{"formula": "cubic trichromium silicide", "sg": "No. 225", "xc": "GGA-PBEsol", "net spin moment [μB/atom]": 0.24}
{"formula": "orthorhombic WVO₄", "sg": "No. 65", "case": "[100] axis strained uniaxially by -1.2%", "xc": "GGA-PBE", "net spin moment [μB/atom]": 0.36}
{"formula": "ScBi2FeO6", "sg": "R3", "xc": "LDA+U", "remark": "not the ground state", "net spin moment [μB/atom]": 0.50}
{"formula": "CrNbO4", "sg": "I-4m2", "xc": "GGA-PBEsol", "net spin moment [μB/atom]": 0.49}
{"formula": "monoclinic Fe₂CoNi", "sg": "No. 10", "case": "[010] axis strained uniaxially by -1%", "xc": "LDA", "net spin moment [μB/atom]": 1.93}
{"formula": "cubic manganese ditelluride", "sg": "No. 205", "case": "(110)-plane biaxial strain: +3%", "xc": "GGA-PBE", "net spin moment [μB/atom]": 1.08}
{"formula": "orthorhombic Cu₂MnSn", "sg": "No. 63", "case": "(100)-plane biaxial strain: -0.75%", "xc": "optB88-vdW", "net spin moment [μB/atom]": 0.86, "experiment": "unstrained Cu2MnSn (Fm-3m): net moment 1.03 μB/atom"}
{"formula": "orthorhombic RuNbO₄", "sg": "No. 65", "xc": "GGA-PBEsol", "net spin moment [μB/atom]": 0.05}
{"formula": "orthorhombic Fe₇NiB₄", "sg": "No. 38", "case": "at 2.5 GPa", "xc": "r²SCAN", "net spin moment [μB/atom]": 1.34}
{"formula": "orthorhombic MnNbGa₂", "sg": "No. 31", "xc": "r²SCAN", "remark": "not the ground state", "net spin moment [μB/atom]": 0.60}
{"formula": "La3Fe5SiO14", "sg": "P3", "xc": "PBE+U", "net spin moment [μB/atom]": 0.22}
{"formula": "FeCo3", "sg": "Pmm2", "case": "+1% biaxial strain in the (001) plane", "xc": "TPSS", "net spin moment [μB/atom]": 1.81}
{"formula": "orthorhombic Mn₃FePd₃Ni", "sg": "No. 44", "case": "under uniaxial strain of +3% in the [100] direction, other dimensions fixed", "xc": "GGA-PBE", "remark": "not the ground state", "net spin moment [μB/atom]": 2.06}
{"formula": "cubic Sr₂TiMnO₆", "sg": "No. 225", "xc": "revPBE", "net spin moment [μB/atom]": 0.30}
{"formula": "calcite-type manganous carbonate", "case": "(101̄0)-plane biaxial strain: -1%", "xc": "r²SCAN", "net spin moment [μB/atom]": 0.00}
{"formula": "tetragonal Cu₂Co₂AsSb", "sg": "No. 99", "xc": "GGA-PBE", "net spin moment [μB/atom]": 0.08}
{"formula": "orthorhombic CoFe₂", "sg": "No. 65", "case": "in the CoAl₂ lattice", "xc": "PW91", "net spin moment [μB/atom]": 2.38}
{"formula": "triclinic RbFeB₃O₆", "sg": "No. 2", "xc": "r²SCAN", "net spin moment [μB/atom]": 0.36}
{"formula": "KCrS2", "sg": "R-3m", "xc": "HSE", "net spin moment [μB/atom]": 0.75}
{"formula": "tetragonal molybdenum(IV) oxide", "sg": "No. 136", "case": "in the PbO₂ lattice", "xc": "GGA-PBEsol", "net spin moment [μB/atom]": 0.67}
{"formula": "trigonal YbMn₂Sb₂", "sg": "No. 164", "case": "(0001)-plane biaxial strain: -2%", "xc": "r2SCAN+rVV10", "remark": "4f moments left out", "net spin moment [μB/atom]": 0.00}
{"formula": "cubic CoAg", "sg": "No. 221", "xc": "GGA-PBEsol", "net spin moment [μB/atom]": 0.85}
{"formula": "V4Co4N", "sg": "Imm2", "case": "-3% uniaxial strain along [010], other dimensions held", "xc": "GGA-PBEsol", "net spin moment [μB/atom]": 0.11}
{"formula": "hexagonal LaMn₃Si₂", "sg": "No. 191", "case": "FM", "xc": "GGA-PBEsol", "net spin moment [μB/atom]": 0.87}
{"formula": "monoclinic Cd₂CoGeO₅", "sg": "No. 4", "xc": "r²SCAN", "net spin moment [μB/atom]": 0.34}
{"formula": "orthorhombic vanadium(II) sulfide", "sg": "No. 63", "case": "in the VSe lattice", "xc": "GGA-PBE", "net spin moment [μB/atom]": 0.00}
{"formula": "tetragonal IrCo₂CuAl₂", "sg": "No. 115", "xc": "revPBE", "remark": "not the ground state", "net spin moment [μB/atom]": 0.58}
{"formula": "monoclinic Na₅Mn₇O₁₆", "sg": "No. 10", "xc": "r²SCAN", "net spin moment [μB/atom]": 0.79}
{"formula": "cubic CoZrF6", "sg": "Fm-3m", "xc": "LDA", "net spin moment [μB/atom]": 0.38}
{"formula": "orthorhombic RbZnMnF₆", "sg": "No. 74", "xc": "PBE+U", "net spin moment [μB/atom]": 0.00}
{"formula": "trigonal Hf₃V₂Se₁₀", "sg": "No. 164", "case": "(0001) plane strained biaxially by +3%, remaining dimensions unchanged", "xc": "PBE+D3(BJ)", "remark": "doubtful", "net spin moment [μB/atom]": 0.00}
{"formula": "orthorhombic TiCrB₃", "sg": "No. 63", "xc": "GGA-PBEsol", "net spin moment [μB/atom]": 0.20}